Simulation summary

Bi₃Rh₂Sb₃ (R3̄) | PBE | volume 27.5 Å³ per atom
α-ThCl₄ | r2SCAN | volume 27.3 Å³ per atom [expt.: ThCl4 (I41/amd): volume = 26.98 Å³/atom (diffraction)]
Ti₅Ge₃ (P6₃/mcm) | r2SCAN | bulk modulus 139 GPa
FePt2Cu (I4/mmm) | r2SCAN | volume 13.7 Å³ per atom
Eu₃P₂O₈ (R3̄m) | r2SCAN | volume 12.8 Å³ per atom
Ba2PuPoO6 (C2/m) | HSE06 | calculated band gap 2.89 eV
FeAg₂GeSe₄ (Pmn2₁) | r2SCAN | largest atomic moment 3.30 μB | magnetisation 0.00 T | lead of parallel spins over the best other order -10 meV per magnetic atom
AlIn₂HTe₄ (Cm) | r2SCAN | energy of formation -0.38 eV per atom
CrMgO₄ (Cmcm) | r2SCAN+U | density 3.22 g/cm³ | energy above competing phases -82 meV/atom
Al₂Ni (P6̄2m) | r2SCAN | volume 13.1 Å³ per atom
AuLaO₃ (Ama2) | HSE06 | calculated band gap 3.57 eV
Ca₂Se₂O₇ (P1̄) | r2SCANh | net moment 0.00 μB per atom